CaZnO₂ (#187) was studied in r²SCAN, where its atomic volume equals 14 A^3/atom.

Within PET-MAD-S 1.6 (machine-learned potential), VW₂N₃ (#38) is found to have an atomic volume of 10 A^3/atom.

Co3Al9Si (P63/mmc) was studied in GGA-PBE, where its atomic volume equals 14 A^3/atom.

Within LAK, Ca₂TiSiO₆ (#123) (+1% [110] uniaxial strain) is found to have an atomic volume of 11 A^3/atom. As measured, unstrained Ca2TiSiO6 (Fm-3m) has a volume of 10.17 Å³/atom (diffraction).

Within GGA-PBE, Ho₂Fe₅SiC₂ (#127) is found to have an atomic volume of 11 A^3/atom.

Co₄PtNi₂Al (#166) was studied in PET-OMat-S (machine-learned potential), where its atomic volume equals 12 A^3/atom.

Within PET-OMAD-S (machine-learned potential), 4H-SiC (#186) (+0.5% (0001) biaxial strain) is found to have an atomic volume of 10 A^3/atom. In experiments on unstrained SiC (R3m), the volume is 10.33 Å³/atom (diffraction).

Within vdW-DF-C09, GaB₃N₃P (#8) is found to have an atomic volume of 11 A^3/atom.

Within GGA-PBEsol, Ba2LaCu3O7 (Pmmm) (+0.8% biaxial strain in the (001) plane) is found to have an atomic volume of 14 A^3/atom.

InMnF4 (P-43m) was studied in CHGNet 0.3.0 (machine-learned potential) (remark: not the ground state), where its atomic volume equals 19 A^3/atom.

Within GGA-PBEsol, HfO2 (P42/nmc) is found to have an atomic volume of 11 A^3/atom. In the lab, HfO2 (P21/c) shows a volume of 11.53 Å³/atom (diffraction).

Within GGA-PBEsol, Ga₅SbP₆ (#156) is found to have an atomic volume of 21 A^3/atom.